First-principles data

[r2SCAN meta-GGA] ordered Cs₀.₄Rb₀.₄K₀.₂F in P4₂/m, tetragonal: formation enthalpy = -2.86 eV atom⁻¹
[r2SCAN+rVV10] Na₂TlAu₃Te₃ in R3̄c, rhombohedral, ISPIN = 1: formation enthalpy = -0.43 eV atom⁻¹
[r2SCAN meta-GGA] RaNiO₃ in P6₃/mmc, hexagonal: formation enthalpy = -1.90 eV atom⁻¹
[r2SCAN+rVV10] Pb₅O₄S in Pmmn, orthorhombic: formation enthalpy = -1.13 eV atom⁻¹
[r2SCAN+U] sodium cobalt oxide (NaCoO₂) in I4̄2d, tetragonal: formation enthalpy = -1.40 eV atom⁻¹
[GGA-PBE] BeB4 in Fmm2: formation enthalpy = 0.27 eV atom⁻¹ [lab value: BeB4 (phase not stated): formation enthalpy -0.18 eV/atom (298 K)]
[GGA-PBE] BaPr3O4N in Cmc21: formation enthalpy = -2.62 eV atom⁻¹
[r2SCAN+rVV10] thorium oxyfluoride (ThOF₂) in P6₃/mmc, hexagonal: formation enthalpy = -4.40 eV atom⁻¹ [lab value: ThOF2 (phase not stated): formation enthalpy -401 kcal/mol (298 K)]
[r2SCAN meta-GGA] Mg₂TiSiO₆ in R3, rhombohedral: formation enthalpy = -3.07 eV atom⁻¹
[r2SCAN meta-GGA] PbBiVO₅ in C2/m, monoclinic: formation enthalpy = -1.94 eV atom⁻¹
[r2SCAN meta-GGA] LiAgGa₂Te₄ in I4̄, tetragonal: formation enthalpy = -0.54 eV atom⁻¹
[GGA-PBE] Ba₂MgMnO₆ in Fm3̄m, cubic: formation enthalpy = -2.18 eV atom⁻¹
[r2SCAN+U+rVV10] cobalt orthosilicate (Co₂SiO₄) in Fd3̄m, cubic: formation enthalpy = -2.04 eV atom⁻¹ [lab value: Co2SiO4 (Pnma): formation enthalpy -353 kcal/mol (single crystal, 298 K)]
[r2SCAN meta-GGA] Li2CO3 in P42mc: formation enthalpy = -1.99 eV atom⁻¹ [lab value: Li2CO3 (C2/c): formation enthalpy -1200 kJ/mol, or -2.1 eV/atom (thermochemical compilation)]
[r2SCAN meta-GGA] NaMn₂HO₂ in Imm2, orthorhombic: formation enthalpy = -1.35 eV atom⁻¹
[r2SCAN+rVV10] Pb2PtI6 in P21/c: formation enthalpy = -0.48 eV atom⁻¹
[r2SCAN meta-GGA] Mn₂InAsTe in I4mm, tetragonal: formation enthalpy = -0.36 eV atom⁻¹
[r2SCAN meta-GGA] CoMnO₃ in C2/m, monoclinic: formation enthalpy = -1.69 eV atom⁻¹
[r2SCAN meta-GGA] Li₃Ta₃Pd₂Pt₄ in Cm, monoclinic: formation enthalpy = -0.52 eV atom⁻¹
[rev-vdW-DF2] LiHCl2 in P63/mmc: formation enthalpy = -1.08 eV atom⁻¹
[HSE06 hybrid DFT] Ba₂Ag(PO₄)₂ in C2/m, monoclinic: formation enthalpy = -2.48 eV atom⁻¹
[r2SCAN meta-GGA] Pm₂MgO₄ in Pbam, orthorhombic: formation enthalpy = -3.36 eV atom⁻¹
[r2SCAN+D3] PBr₂Cl₁₁ in C2, monoclinic: formation enthalpy = -0.44 eV atom⁻¹
[r2SCAN meta-GGA] LaMgAl2 in Cmcm: formation enthalpy = -0.38 eV atom⁻¹